Calculated properties

In experiments on unstrained KNbO3 (Amm2), the electronic permittivity is 4.69 and the refractive index is 2.33 (at 633 nm). LDA predicts that potassium niobate (KNbO3) (Amm2) (+1.2% equibiaxial strain in (001)) has a relative permittivity εr (electronic contribution, averaged over directions) of 5.394 and an isotropically averaged refractive index n(λ → ∞) of 2.322.
HISS predicts that Au2TeS3 (Cc) has a calculated energy band gap of 1.80 eV.
r2SCAN predicts that Hf2ZrVN4 (Pmmm) has a ΔHf of -1.75 eV per atom.
PBEsol predicts that Ti3Mo4 (R-3m) has an electron-phonon resistivity at 300 K of 34.7 μΩ-cm.
PET-OMAD-S (machine-learned potential) predicts that Pb7Sn3 (C2/m) (remark: without LO-TO splitting) has a maximum zone-center phonon frequency (no LO-TO splitting) of 78 1/cm.
HSE06 predicts that WMoRhCu (Pmmm) has a calculated energy band gap of 0.00 eV.
LDA gives ZrNbSb (I4/mmm) a DOS near EF (about ±0.2 eV) of 0.582 states/eV per atom.
PBEsol gives Zr2N2O (I4/mmm) a ΔHf of -2.23 eV per atom.
r2SCAN gives Ir2InPb (P4/mmm) (remark: without LO-TO splitting) a maximum zone-center phonon frequency (no LO-TO splitting) of 175 1/cm.
TM gives NiCuSn4 (P4/mmm) (shear strain of +3.6% between the [110] and [001] directions) a DOS near EF (about ±0.2 eV) of 0.383 states/eV per atom and a tangential stress of 0.711 GPa.
MACE-MPA-0 (machine-learned potential) gives BaAl2SiSe6 (P1) (+1.2% equibiaxial strain in (010)) (remark: without LO-TO splitting) a maximum zone-center phonon frequency (no LO-TO splitting) of 403 1/cm.
HSE06 predicts that BaSr2S3 (Immm) has a ΔHf of -2.10 eV per atom.
optB88-vdW gives LaNiSb (P63/mmc) (remark: without LO-TO splitting) a maximum zone-center phonon frequency (no LO-TO splitting) of 220 1/cm.
As measured, CaF2 (Fm-3m) has a formation enthalpy of -1228 kJ/mol (fluorite, 298.15 K). PBEsol predicts that alpha-calcium fluoride has a ΔHf of -3.97 eV per atom.
r2SCAN gives Ra3Sr3SO5 (Cm) a density of 6.490 g/cc, a mean NN distance of 2.578 Å, a lattice parameter a of 6.997 Å, a unit-cell edge length b of 11.85 Å, a c lattice constant of 6.903 Å and an interaxial angle β in the conventional cell of 109.7 deg.
PBEsol gives Na2Mg2SbP (P4mm) (superlattice, 1/1 stacking) a calculated energy band gap of 0.79 eV.
HSE06 predicts that CuHg2InTe4 (Cm) has a cell volume per atom of 32.9 A^3/atom.
r2SCAN predicts that In2GaAlP4 (I-42m) has a cell volume per atom of 22.9 A^3/atom.
PBEsol predicts that Sn5Si2C (P3m1) (under 8 GPa) has a cell volume per atom of 23.1 A^3/atom.
PBEsol+D3(BJ) gives Te (P3121) (+1% uniaxial strain along [0001]) (remark: doubtful: it relaxed to a cell whose proportions differ from the given one's by over 8%) a frequency of the lowest Γ-point optical mode (negative values denote imaginary frequencies) of 75.92 1/cm.
HSEsol gives RuAgZnSn (F-43m) (on the lattice of RuRhZnSn) a DOS near EF (about ±0.2 eV) of 0.409 states/eV per atom and a Fermi-surface average of vF of 7.640 10⁵ m/s.
vdW-DF-C09 predicts that Cu3Zn2Al (Cmmm) has a calculated energy band gap of 0.00 eV.
As measured, ZnTe (F-43m) has a thermal conductivity of 18 W/(m K) (300 K). PET-OMat-S+D3(BJ) (machine-learned potential) gives ZnTe (F-43m) an average κL at 300 K of 18.45 W m⁻¹ K⁻¹ and a Tr(κL)/3 at 300 K with zero isotopic mass variance of 19.27 W m⁻¹ K⁻¹.
HISS gives ZrTaMo3 (Fmm2) a calculated energy band gap of 0.00 eV.
LDA+SOC gives MnPbAl2 (I4/mmm) (on the lattice of MnGaAl2) a DOS near EF (about ±0.2 eV) of 0.833 states/eV per atom, a largest local spin magnetic moment μ_spin of 1.675 Bohr magnetons and a largest absolute orbital contribution to an atom's magnetic moment of 0.008 Bohr magnetons.
SCAN+rVV10 predicts that Mg2Sc2Zn (I4/mmm) has a cell volume per atom of 21.1 A^3/atom.
PET-OMat-S+D3(BJ) (machine-learned potential) gives AgZn2GaSe4 (I-42m) (uniaxial strain ε = -2.4% along [110]) a strain energy Es of 2.699 meV/atom and a uniaxial stress (tension positive) of -1.494 GPa.
r2SCAN predicts that Fr2Rb3KH6 (Cm) has a static dielectric constant of 8.8.
r²SCAN0 predicts that Al3InAs4 (P-43m) (at 3 GPa) has a calculated energy band gap of 2.98 eV.
r2SCAN gives CaPdCl5 (C2/c) a frequency of the lowest Γ-point optical mode (negative values denote imaginary frequencies) of -99.73 1/cm.
SevenNet-0 (machine-learned potential) predicts that Sr2CaAl (P4mm) (remark: doubtful: it relaxed to a cell whose proportions differ from the given one's by over 8%) has a c44 of 6.09 GPa, a VRH Poisson's ratio of 0.309, a polycrystalline longitudinal sound velocity of 3.188 km/s, a transverse wave speed cT in a polycrystalline solid of 1.677 km/s and a ΘD (elastic) of 163.3 K.
PET-MAD-S 1.6 (machine-learned potential) predicts that W2MoPd (P4/mmm) has an incompressibility of 244 GPa.